First-principles data

According to PBEsol+SOC, hexagonal Mn3Sn [P63/mmc, No. 194] has a density of states within about 0.2 eV of the Fermi level of 0.849 states/eV per atom, a largest spin moment on one atom of 3.204 μB and a largest orbital moment on one atom, in size of 0.010 μB. Measurements on it find an ordered moment of 2.54 μB (single crystal, for Mn, single-crystal neutron diffraction at 300 K).

At the r²SCAN level, tetragonal Na2LiAlI4 [I4/mmm, No. 139] shows a volume of 33.0 Å³ per atom.

According to mTASK, orthorhombic zinc metagermanate [Amm2, No. 38] (+1% uniaxial deformation along [010]) has a calculated band gap of 3.14 eV.

At the MS1 level, tetragonal Lu2PdAg [P4/mmm, No. 123] (in the unit cell of Y2PdAg) shows a density of states within about 0.2 eV of the Fermi level of 0.649 states/eV per atom.

According to r²SCAN, AuAlSSe [I212121] (on the lattice of AgAlSSe) has a mean distance to the nearest neighbour of 2.365 Å and a mean distance from the Au site to its 4 nearest neighbours of 2.627 Å.

At the r2SCAN+rVV10 level, orthorhombic stannous oxide [Pmn21, No. 31] (-1% (001) biaxial strain) shows a calculated smallest direct gap of 2.241 eV. When unstrained SnO (P4/nmm) is measured, the smallest direct gap is 2.5 eV.

According to PET-OMAD-S (machine-learned potential), tetragonal TaNbCu3Al3 [P4mm, No. 99] has a volume of 14.5 Å³ per atom.

According to DD-PBE0, orthorhombic YGaTe3 [Cmc21, No. 36] has a calculated smallest direct gap of 1.015 eV.

According to PBEsol, rhombohedral ordered SnS0.375Se0.5Te0.125 [R3m, No. 160] has a lowest optical phonon at the zone centre (negative if imaginary) of 24.56 cm⁻¹.

At the LDA (VWN)+SOC level, rhombohedral Cd2Ni3Si [R-3m, No. 166] (in the unit cell of Mg2Ni3Si) shows a density of states within about 0.2 eV of the Fermi level of 0.396 states/eV per atom.

At the PBEsol level, Hg2MnZnS2Se2 [P1] (+3% biaxial strain in the (001) plane) shows a volume of 24.6 Å³ per atom.

At the r²SCAN level, Mo3Cu2Al3 [P3m1] shows a resistivity at 300 K of 81.7 μΩ cm.

According to rVV10, MgSnGe2O6 [R3] has an elastic constant C13 of 14.82 GPa, an elastic constant C33 of 54.85 GPa, an elastic constant C44 of 20.98 GPa and a Poisson's ratio (Hill average) of 0.231.

According to LDA, rhombohedral Mg6HgSe3Te4 [R3m, No. 160] has an energy of formation of -0.84 eV per atom.

At the CHGNet 0.3.0 (machine-learned potential) level, tetragonal chromium monophosphide [I41md, No. 109] shows a lowest optical phonon at the zone centre (negative if imaginary) of 85.35 cm⁻¹.

According to SevenNet-0+D3(BJ) (machine-learned potential), monoclinic digallium pentatelluride [C2/m, No. 12] has a shear modulus (Hill average) of 9.37 GPa, a Young's modulus (Hill average) of 24.78 GPa and a Poisson's ratio (Hill average) of 0.322.